Simulation summary

As measured, unstrained ZrO2 (P42/nmc) has a volume of 11.16 Å³/atom (diffraction). Calculations on tetragonal zirconium oxide (uniaxial strain ε = +2.4% along [110]) with MACE-MPA-0 (machine-learned potential) yield a volume of 12 Å³ per atom.

Calculations on NbFeSb (F-43m) (+4.5% shear strain between [001] and [110]) with DFT (PBEsol) yield a lowest optical phonon at the zone centre (negative if imaginary) of 208.3 cm⁻¹.